Simulation summary

ordered K0.5Li0.5BeAs (space group No. 164); DFT (r2SCAN); lattice parameter a: 3.823 Å; c-axis lattice parameter: 8.930 Å; theoretical density: 3.143 g/cm^3; mean distance to the closest neighbouring atom: 2.512 Å
TaCu3 (space group No. 123); DFT (PBEsol); lattice parameter a: 2.712 Å; c-axis lattice parameter: 7.057 Å; theoretical density: 11.89 g/cm^3; mean distance to the closest neighbouring atom: 2.541 Å
SnSeS4 (space group No. 10), at a pressure of 2 GPa; r2SCAN+rVV10; lattice parameter a: 5.676 Å; cell parameter along the b axis: 3.601 Å; c-axis lattice parameter: 6.159 Å; theoretical density: 4.300 g/cm^3; mean distance to the closest neighbouring atom: 2.525 Å; d_min(Sn–first shell): 2.551 Å
Ti2ZrS4Se2 (space group P3m1); r2SCAN+D3(BJ); lattice parameter a: 3.543 Å; c-axis lattice parameter: 17.55 Å; theoretical density: 4.117 g/cm^3; mean distance to the closest neighbouring atom: 2.497 Å; d_min(S–first shell): 2.423 Å; distance from S to its farthest first-shell neighbor: 2.521 Å
ordered Cd0.75Hg0.25S (space group No. 156); DFT (r2SCAN); lattice parameter a: 4.173 Å; c-axis lattice parameter: 13.56 Å; theoretical density: 5.409 g/cm^3; mean distance to the closest neighbouring atom: 2.548 Å
BaPbWO6 (space group No. 149), at a pressure of 4 GPa; DFT (r2SCAN); lattice parameter a: 5.507 Å; c-axis lattice parameter: 5.359 Å; theoretical density: 7.365 g/cm^3; mean distance to the closest neighbouring atom: 2.031 Å; d_min(O–first shell): 1.922 Å; distance from O to its farthest first-shell neighbor: 2.151 Å
NbRh2Al3 (space group No. 123), biaxially strained by -2% in the (001) plane; DFT (r2SCAN); lattice parameter a: 2.890 Å; c-axis lattice parameter: 10.13 Å; theoretical density: 7.454 g/cm^3; mean distance to the closest neighbouring atom: 2.602 Å; d_min(Al–first shell): 2.548 Å; distance from Al to its farthest first-shell neighbor: 3.065 Å
SnPtS2TeSe (space group No. 12), +2.4% strain applied along the [010] axis; r2SCAN+D3(BJ); lattice parameter a: 11.66 Å; cell parameter along the b axis: 7.735 Å; c-axis lattice parameter: 8.387 Å; theoretical density: 6.697 g/cm^3; mean distance to the closest neighbouring atom: 2.506 Å; d_min(S–first shell): 2.397 Å
hexagonal Mg3BN3, at a pressure of 8 GPa; hybrid DFT (HSE06); lattice parameter a: 3.449 Å; c-axis lattice parameter: 15.74 Å; theoretical density: 2.574 g/cm^3; mean distance to the closest neighbouring atom: 1.709 Å; d_min(Mg–first shell): 1.991 Å; distance from Mg to its farthest first-shell neighbor: 2.083 Å; vs experiment: Mg3BN3 (P63/mmc) at ambient pressure: a = 3.545, c = 16.035 Å (diffraction); Mg3BN3 (hexagonal, Mg3BN3(I), low-pressure phase, P63/mmc): density = 2.4 g/cm³ (calculated from lattice parameters)
ZrRhPdCu (space group No. 47); DFT (r2SCAN); lattice parameter a: 3.672 Å; cell parameter along the b axis: 3.931 Å; c-axis lattice parameter: 4.172 Å; theoretical density: 10.04 g/cm^3; mean distance to the closest neighbouring atom: 2.690 Å
K2NaLiSSe (space group Pmm2), +1% biaxial strain in the (100) plane; DFT (r2SCAN); lattice parameter a: 4.522 Å; cell parameter along the b axis: 4.598 Å; c-axis lattice parameter: 7.409 Å; theoretical density: 2.362 g/cm^3; mean distance to the closest neighbouring atom: 2.917 Å; d_min(K–first shell): 3.263 Å
GaAlP2 (space group P21/m); DFT (r2SCAN); lattice parameter a: 6.662 Å; cell parameter along the b axis: 3.852 Å; c-axis lattice parameter: 6.812 Å; theoretical density: 3.187 g/cm^3; mean distance to the closest neighbouring atom: 2.296 Å; β (conventional cell): 109.0 °
ordered LiBa0.5Ca0.5Sb (space group No. 164); hybrid DFT (HSE06); lattice parameter a: 4.831 Å; c-axis lattice parameter: 8.270 Å; theoretical density: 4.320 g/cm^3; mean distance to the closest neighbouring atom: 3.004 Å; mean Sb–neighbor distance (3 nearest neighbors): 2.820 Å
Zn3Se2Te (space group No. 44), biaxially strained by +3% in the (001) plane; DFT (r2SCAN); lattice parameter a: 4.243 Å; cell parameter along the b axis: 12.71 Å; c-axis lattice parameter: 5.596 Å; theoretical density: 5.299 g/cm^3; mean distance to the closest neighbouring atom: 2.500 Å; d_min(Zn–first shell): 2.471 Å
TaNi5 (space group P-62m), -3% uniaxial strain along [0001]; DFT (r2SCAN); lattice parameter a: 4.471 Å; c-axis lattice parameter: 3.936 Å; theoretical density: 11.56 g/cm^3; mean distance to the closest neighbouring atom: 2.453 Å; d_min(Ni–first shell): 2.434 Å; distance from Ni to its farthest first-shell neighbor: 2.795 Å
MnRu2Ga (space group No. 166); DFT (PBEsol); lattice parameter a: 4.184 Å; c-axis lattice parameter: 10.22 Å; theoretical density: 10.51 g/cm^3; mean distance to the closest neighbouring atom: 2.555 Å
PtCu3 (space group No. 221); DFT (r2SCAN); lattice parameter a: 3.688 Å; theoretical density: 12.77 g/cm^3; mean distance to the closest neighbouring atom: 2.608 Å; smallest separation between any platinum atom and another atom: 2.608 Å; vs experiment: a = 3.68 Å (cP4)
TiWCu (space group No. 129); DFT (r2SCAN); lattice parameter a: 3.147 Å; c-axis lattice parameter: 8.832 Å; theoretical density: 11.21 g/cm^3; mean distance to the closest neighbouring atom: 2.631 Å; d_min(Ti–first shell): 2.632 Å; distance from Ti to its farthest first-shell neighbor: 2.748 Å
PtTiNb2S8 (space group No. 156), biaxially strained by +2.4% in the (0001) plane; r2SCAN+D3(BJ); lattice parameter a: 3.507 Å; c-axis lattice parameter: 22.40 Å; theoretical density: 4.769 g/cm^3; mean distance to the closest neighbouring atom: 2.455 Å; d_min(Nb–first shell): 2.499 Å; distance from Nb to its farthest first-shell neighbor: 2.501 Å
TaNb5S6 (space group No. 162); DFT (r2SCAN); lattice parameter a: 5.696 Å; c-axis lattice parameter: 6.640 Å; theoretical density: 7.458 g/cm^3; mean distance to the closest neighbouring atom: 2.517 Å; d_min(Nb–first shell): 2.519 Å; distance from Nb to its farthest first-shell neighbor: 2.529 Å
Re5Ga (space group No. 65), biaxially strained by +1.5% in the (100) plane; DFT (r2SCAN); lattice parameter a: 3.916 Å; cell parameter along the b axis: 11.20 Å; c-axis lattice parameter: 4.066 Å; theoretical density: 18.64 g/cm^3; mean distance to the closest neighbouring atom: 2.673 Å; d_min(Re–first shell): 2.599 Å
NaYO2 (space group No. 141); DFT (r2SCAN); lattice parameter a: 4.597 Å; c-axis lattice parameter: 10.21 Å; theoretical density: 4.428 g/cm^3; mean distance to the closest neighbouring atom: 2.288 Å
ScAl2N3 (space group No. 119), +1% strain applied along the [001] axis; DFT (r2SCAN); lattice parameter a: 3.190 Å; c-axis lattice parameter: 13.83 Å; theoretical density: 3.325 g/cm^3; mean distance to the closest neighbouring atom: 1.944 Å; d_min(Al–first shell): 1.916 Å; distance from Al to its farthest first-shell neighbor: 1.918 Å
Ba2SrCu3O6 (space group No. 12), biaxially strained by +0.8% in the (100) plane; DFT (r2SCAN); lattice parameter a: 9.257 Å; cell parameter along the b axis: 5.629 Å; c-axis lattice parameter: 6.735 Å; theoretical density: 6.150 g/cm^3; mean distance to the closest neighbouring atom: 2.154 Å; d_min(O–first shell): 1.979 Å